r2SCAN gives La2Ni12P7 (P-6, No. 174) a bulk modulus of 167 GPa.
r2SCAN gives Li2SrGeS4 (I-42m, No. 121) a bulk modulus of 45 GPa.
PBEsol gives Ta4GaC2 (Cmcm, No. 63) a bulk modulus of 252 GPa.
r2SCAN gives Ta3W6Mo (P4/mmm) a bulk modulus of 281 GPa.
r2SCAN gives Ca7TiIr16O48 (C2/m, No. 12) a bulk modulus of 125 GPa.
r²SCAN+rVV10 predicts that MnGe2Se4 (R-3m, No. 166) has a bulk modulus of 42 GPa.
r²SCAN+U predicts that Zn2V4O9 (C2/c, No. 15) has a bulk modulus of 102 GPa.
r2SCAN predicts that barium metavanadate (BaV2O6) (Pnma, No. 62) has a bulk modulus of 61 GPa. As measured, BaV2O6 (C222) has a bulk modulus of 50 GPa (powder X-ray diffraction in a diamond anvil cell below 4 GPa).